{"compound": "InTaO₄", "space_group": "Cmmm, No. 65", "system": "+1% uniaxial deformation along [100]", "method": "DFT (r2SCAN)", "unit-cell edge length a [Å]": 6.833, "cell length b [Å]": 6.990, "lattice parameter c [Å]": 3.140, "mass per unit volume [g/cm³]": 7.966, "mean nearest-neighbour distance [Å]": 2.014, "minimum distance from Ta to its nearest neighbors [Å]": 1.970}
{"compound": "Sr₂Pd₃", "space_group": "Immm, No. 71", "method": "DFT (PBEsol)", "unit-cell edge length a [Å]": 4.577, "cell length b [Å]": 5.530, "lattice parameter c [Å]": 8.943, "mass per unit volume [g/cm³]": 7.256, "mean nearest-neighbour distance [Å]": 2.833}
{"compound": "AlBAsSb", "space_group": "Pmm2, No. 25", "system": "biaxially strained by +0.5% in the (001) plane", "method": "DFT (r2SCAN)", "unit-cell edge length a [Å]": 3.829, "cell length b [Å]": 3.878, "lattice parameter c [Å]": 5.649, "mass per unit volume [g/cm³]": 4.641, "mean nearest-neighbour distance [Å]": 2.305, "minimum distance from As to its nearest neighbors [Å]": 2.232}
{"compound": "Nb2AuC", "space_group": "R3m", "method": "DFT (r2SCAN)", "unit-cell edge length a [Å]": 3.152, "lattice parameter c [Å]": 20.87, "mass per unit volume [g/cm³]": 10.96, "mean nearest-neighbour distance [Å]": 2.357}
{"compound": "ScAl3N4", "space_group": "Pm", "system": "+2% biaxial strain in the (100) plane", "method": "DFT (r2SCAN)", "unit-cell edge length a [Å]": 4.942, "cell length b [Å]": 3.266, "lattice parameter c [Å]": 5.724, "mass per unit volume [g/cm³]": 3.270, "mean nearest-neighbour distance [Å]": 1.911, "minimum distance from N to its nearest neighbors [Å]": 1.857}
{"compound": "Sr₅CaAg₄Zn₂", "space_group": "C2/m, No. 12", "system": "at 8 GPa", "method": "DFT (r2SCAN)", "unit-cell edge length a [Å]": 10.31, "cell length b [Å]": 7.195, "lattice parameter c [Å]": 8.206, "mass per unit volume [g/cm³]": 5.975, "mean nearest-neighbour distance [Å]": 3.093, "minimum distance from Zn to its nearest neighbors [Å]": 3.136}
{"compound": "CoSi", "space_group": "Pnma", "system": "+1% uniaxial strain along [010]", "method": "DFT (r2SCAN)", "unit-cell edge length a [Å]": 5.236, "cell length b [Å]": 2.921, "lattice parameter c [Å]": 5.963, "mass per unit volume [g/cm³]": 6.336, "mean nearest-neighbour distance [Å]": 2.265, "minimum distance from Co to its nearest neighbors [Å]": 2.265, "experimental value": "unstrained CoSi (P213): density 6.582 g/cm³ (X-ray)"}
{"compound": "LiO₈", "space_group": "Cm, No. 8", "system": "at 6 GPa", "method": "DFT (r2SCAN)", "unit-cell edge length a [Å]": 7.715, "cell length b [Å]": 5.627, "lattice parameter c [Å]": 4.798, "mass per unit volume [g/cm³]": 2.742, "mean nearest-neighbour distance [Å]": 1.305, "minimum distance from Li to its nearest neighbors [Å]": 1.968}
{"compound": "NaBaHgAs", "space_group": "F-43m", "method": "hybrid DFT (HSE06)", "unit-cell edge length a [Å]": 7.775, "mass per unit volume [g/cm³]": 6.160, "mean nearest-neighbour distance [Å]": 3.367}
{"compound": "ScGaZnO4", "space_group": "R3m", "system": "+0.75% biaxial strain in the (0001) plane", "method": "DFT (r2SCAN)", "unit-cell edge length a [Å]": 3.296, "lattice parameter c [Å]": 25.34, "mass per unit volume [g/cm³]": 5.100, "mean nearest-neighbour distance [Å]": 1.967, "minimum distance from Zn to its nearest neighbors [Å]": 1.956, "maximum first-shell Zn–neighbour separation r_max [Å]": 1.994}
{"compound": "AuCrS₂", "space_group": "R3̄m, No. 166", "system": "biaxially strained by +2% in the (101̄0) plane", "method": "hybrid DFT (HSE06)", "unit-cell edge length a [Å]": 3.529, "lattice parameter c [Å]": 21.70, "mass per unit volume [g/cm³]": 6.543, "mean nearest-neighbour distance [Å]": 2.355, "minimum distance from Cr to its nearest neighbors [Å]": 2.409, "maximum first-shell Cr–neighbour separation r_max [Å]": 2.430, "experimental value": "unstrained AuCrS2 (R-3m): a = 3.502, c = 21.531 Å (powder X-ray diffraction)"}
{"compound": "ZrAgAl", "space_group": "Amm2", "method": "DFT (r2SCAN)", "unit-cell edge length a [Å]": 3.173, "cell length b [Å]": 4.510, "lattice parameter c [Å]": 7.809, "mass per unit volume [g/cm³]": 6.720, "mean nearest-neighbour distance [Å]": 2.751, "mean Al–neighbor distance (3 nearest neighbors) [Å]": 2.603}
{"compound": "InGa2P3", "space_group": "P3m1", "system": "-0.8% biaxial strain in the (0001) plane", "method": "DFT (r2SCAN)", "unit-cell edge length a [Å]": 3.926, "lattice parameter c [Å]": 9.775, "mass per unit volume [g/cm³]": 4.417, "mean nearest-neighbour distance [Å]": 2.381, "minimum distance from Ga to its nearest neighbors [Å]": 2.347, "maximum first-shell Ga–neighbour separation r_max [Å]": 2.392}
{"compound": "La₂PtCu", "space_group": "Amm2, No. 38", "system": "biaxially strained by -3.6% in the (100) plane", "method": "DFT (r2SCAN)", "unit-cell edge length a [Å]": 4.773, "cell length b [Å]": 3.873, "lattice parameter c [Å]": 10.65, "mass per unit volume [g/cm³]": 9.049, "mean nearest-neighbour distance [Å]": 2.952, "minimum distance from Cu to its nearest neighbors [Å]": 2.908}
{"compound": "CrCu₃Se₄", "space_group": "P4̄3m, No. 215", "method": "DFT (r2SCAN)", "unit-cell edge length a [Å]": 5.596, "mass per unit volume [g/cm³]": 5.292, "mean nearest-neighbour distance [Å]": 2.360, "mean Se–neighbor distance (4 nearest neighbors) [Å]": 2.382}
{"compound": "LaTaO₄", "space_group": "P2/c, No. 13", "method": "DFT (r2SCAN)", "unit-cell edge length a [Å]": 5.320, "cell length b [Å]": 5.721, "lattice parameter c [Å]": 5.480, "mass per unit volume [g/cm³]": 7.694, "mean nearest-neighbour distance [Å]": 2.003, "conventional unit-cell parameter β [deg]": 96.62}
{"compound": "Sr₂CaGaN₃", "space_group": "P4/mmm, No. 123", "method": "DFT (r2SCAN)", "unit-cell edge length a [Å]": 3.752, "lattice parameter c [Å]": 9.154, "mass per unit volume [g/cm³]": 4.214, "mean nearest-neighbour distance [Å]": 2.161, "minimum distance from Sr to its nearest neighbors [Å]": 2.395, "maximum first-shell Sr–neighbour separation r_max [Å]": 2.686}
{"compound": "zinc-blende BP", "space_group": "F-43m", "system": "-1.2% biaxial strain in the (111) plane", "method": "DFT (r2SCAN)", "unit-cell edge length a [Å]": 4.499, "mass per unit volume [g/cm³]": 3.048, "mean nearest-neighbour distance [Å]": 1.944, "minimum distance from B to its nearest neighbors [Å]": 1.944, "maximum first-shell B–neighbour separation r_max [Å]": 1.961, "strain along the (111) plane normal [%]": 0.212, "experimental value": "unstrained BP (cubic, F-43m): density 2.9 g/cm³ (298 K); unstrained BP (sphalerite, F-43m): a = 4.538 Å (298 K, low-temperature form)"}
{"compound": "Ba4PbO5", "space_group": "I4", "system": "+3% biaxial strain in the (001) plane", "method": "DFT (r2SCAN)", "unit-cell edge length a [Å]": 8.850, "lattice parameter c [Å]": 5.477, "mass per unit volume [g/cm³]": 6.477, "mean nearest-neighbour distance [Å]": 2.606, "minimum distance from Pb to its nearest neighbors [Å]": 2.150, "maximum first-shell Pb–neighbour separation r_max [Å]": 2.150}
{"compound": "InAl₄N₅", "space_group": "R3̄m, No. 166", "system": "biaxially strained by +1.6% in the (0001) plane", "method": "DFT (r2SCAN)", "unit-cell edge length a [Å]": 2.989, "lattice parameter c [Å]": 36.27, "mass per unit volume [g/cm³]": 5.198, "mean nearest-neighbour distance [Å]": 2.085, "minimum distance from In to its nearest neighbors [Å]": 2.265, "maximum first-shell In–neighbour separation r_max [Å]": 2.265}
{"compound": "Sm2ZnAl", "space_group": "Cmmm", "method": "DFT (PBEsol)", "unit-cell edge length a [Å]": 5.107, "cell length b [Å]": 5.109, "lattice parameter c [Å]": 7.426, "mass per unit volume [g/cm³]": 6.738, "mean nearest-neighbour distance [Å]": 3.145, "mean Zn–neighbor distance (8 nearest neighbors) [Å]": 3.134}
{"compound": "CaSiTeO₆", "space_group": "P6̄c2, No. 188", "system": "+1.5% uniaxial deformation along [0001]", "method": "DFT (r2SCAN)", "unit-cell edge length a [Å]": 4.901, "lattice parameter c [Å]": 10.43, "mass per unit volume [g/cm³]": 4.466, "mean nearest-neighbour distance [Å]": 1.881, "minimum distance from Te to its nearest neighbors [Å]": 1.922, "maximum first-shell Te–neighbour separation r_max [Å]": 1.922}
{"compound": "PdZn₃", "space_group": "I4/mmm, No. 139", "method": "DFT (r2SCAN)", "unit-cell edge length a [Å]": 3.703, "lattice parameter c [Å]": 8.094, "mass per unit volume [g/cm³]": 9.055, "mean nearest-neighbour distance [Å]": 2.618}
{"compound": "CsPbBr₃", "space_group": "I4/mcm, No. 140", "system": "biaxially strained by +1.6% in the (110) plane", "method": "DFT (r2SCAN)", "unit-cell edge length a [Å]": 8.252, "lattice parameter c [Å]": 12.24, "mass per unit volume [g/cm³]": 4.620, "mean nearest-neighbour distance [Å]": 3.163, "minimum distance from Pb to its nearest neighbors [Å]": 2.982, "maximum first-shell Pb–neighbour separation r_max [Å]": 3.061, "experimental value": "unstrained CsPbBr3 (orthorhombic, Pnma): density 4.86 g/cm³"}
{"compound": "BAl₂N₃", "space_group": "Cc, No. 9", "system": "biaxially strained by +1% in the (100) plane", "method": "DFT (r2SCAN)", "unit-cell edge length a [Å]": 5.021, "cell length b [Å]": 8.896, "lattice parameter c [Å]": 5.056, "mass per unit volume [g/cm³]": 3.311, "mean nearest-neighbour distance [Å]": 1.694, "minimum distance from N to its nearest neighbors [Å]": 1.591}
{"compound": "MgPt₂Al", "space_group": "P4/mmm, No. 123", "method": "DFT (r2SCAN)", "unit-cell edge length a [Å]": 2.904, "lattice parameter c [Å]": 7.099, "mass per unit volume [g/cm³]": 12.24, "mean nearest-neighbour distance [Å]": 2.661}
{"compound": "Hf₂RhAu₃", "space_group": "P4mm, No. 99", "system": "+0.5% uniaxial deformation along [110]", "method": "DFT (r2SCAN)", "unit-cell edge length a [Å]": 3.511, "lattice parameter c [Å]": 8.672, "mass per unit volume [g/cm³]": 16.32, "mean nearest-neighbour distance [Å]": 2.818, "minimum distance from Au to its nearest neighbors [Å]": 2.795, "maximum first-shell Au–neighbour separation r_max [Å]": 3.020}
{"compound": "KNa2P", "space_group": "Pmmn", "system": "+1.5% biaxial strain in the (001) plane", "method": "hybrid DFT (HSE06)", "unit-cell edge length a [Å]": 4.997, "cell length b [Å]": 6.542, "lattice parameter c [Å]": 6.949, "mass per unit volume [g/cm³]": 1.697, "mean nearest-neighbour distance [Å]": 3.049, "minimum distance from P to its nearest neighbors [Å]": 2.914}
{"compound": "BrCl", "space_group": "Cm", "method": "rVV10", "unit-cell edge length a [Å]": 8.433, "lattice parameter c [Å]": 5.950, "mass per unit volume [g/cm³]": 3.052, "mean nearest-neighbour distance [Å]": 2.288, "mean nearest-neighbour distance of Br [Å]": 2.288}
{"compound": "HgZn₂SeTe₂", "space_group": "Imm2, No. 44", "system": "-0.5% uniaxial deformation along [010]", "method": "hybrid DFT (HSE06)", "unit-cell edge length a [Å]": 4.330, "cell length b [Å]": 4.333, "lattice parameter c [Å]": 18.53, "mass per unit volume [g/cm³]": 6.359, "mean nearest-neighbour distance [Å]": 2.615, "minimum distance from Hg to its nearest neighbors [Å]": 2.685}
{"compound": "Mg₂BiPO₆", "space_group": "Cmcm, No. 63", "method": "DFT (r2SCAN)", "unit-cell edge length a [Å]": 7.802, "cell length b [Å]": 11.94, "lattice parameter c [Å]": 5.284, "mass per unit volume [g/cm³]": 5.189, "mean nearest-neighbour distance [Å]": 1.787, "mean P–neighbor distance (4 nearest neighbors) [Å]": 1.540}
{"compound": "BaMnSO", "space_group": "P2₁/m, No. 11", "method": "DFT (PBEsol)", "unit-cell edge length a [Å]": 6.659, "cell length b [Å]": 6.020, "lattice parameter c [Å]": 7.935, "mass per unit volume [g/cm³]": 5.260, "mean nearest-neighbour distance [Å]": 2.264, "conventional unit-cell parameter β [deg]": 107.4}